At the AM05 level, cubic calcium metasilicate perovskite shows a cell volume per atom of 9.1 Å^3/atom. As measured, CaSiO3 (P-1) has a volume of 13.26 Å³/atom (diffraction).
At the MACE-MPA-0 (machine-learned potential) level, Zr$_2$Hf$_3$TiO$_2$ [#44] shows a Voigt–Reuss–Hill shear modulus of 51.56 GPa, an E$_{VRH}$ of 138.0 GPa, a frequency of the highest optical mode at Γ in the computed cell of 414.0 cm⁻¹, a ΔE$_{mix}$ vs. Cmmm ZrTi$_2$O and Cmmm ZrHf$_2$O of -0.468 meV atom⁻¹, a ν$_H$ of 0.338 and a speed of sound (longitudinal, polycrystalline) of 4.622 km s⁻¹.
According to SOGGA, Pb$_6$SSe$_3$Te$_2$ [#25] has a cell volume per atom of 29.1 Å^3/atom.
According to PET-OMat-S (machine-learned potential), HfWTi$_2$C$_4$ [#47] has a Voigt–Reuss–Hill shear modulus of 180.2 GPa, an E$_{VRH}$ of 442.1 GPa, a ν$_H$ of 0.227, a speed of sound (longitudinal, polycrystalline) of 7.245 km s⁻¹, a shear sound speed (polycrystalline) of 4.306 km s⁻¹ and a Debye temperature (elastic) of 642.0 K.
According to r2SCAN, gray tin (tin) (+1.6% uniaxial strain along [001]) has a mean density of states in a window of roughly ±0.2 eV centred on E$_F$ of 0.034 states/eV per atom, a strain energy of 1.333 meV atom⁻¹ and a σ (uniaxial, tension positive) of 0.757 GPa.
At the HSE06 level, Sc3Se2Te2 [C2/m] shows a compression modulus of 49 GPa.
At the r2SCAN level, rock salt gallium telluride (+2.25% biaxial strain in the (001) plane, other dimensions held) shows a lowest optical-branch frequency at the BZ center (negative for an imaginary mode) of 25.83 cm⁻¹.
According to HSE06, Rh$_2$LiSi$_2$ [#127] has a cell volume per atom of 13.2 Å^3/atom.
At the rVV10 level, Ni5SbTe2 [I4/mmm] (at 4 GPa) shows a mean density of states in a window of roughly ±0.2 eV centred on E$_F$ of 0.766 states/eV per atom.
According to HSE06, WInO$_4$ [#65] (remark: without LO-TO splitting) has an ω$_{max}$(Γ) of 841 cm⁻¹.
According to MS0, LiCuAl$_2$Te$_4$ [#82] has a ΔH$_f$ of -0.60 eV per atom.
At the PET-OMAD-S (machine-learned potential) level, ZrAuZn$_4$ [#191] (remark: without LO-TO splitting) shows an ω$_{max}$(Γ) of 228 cm⁻¹.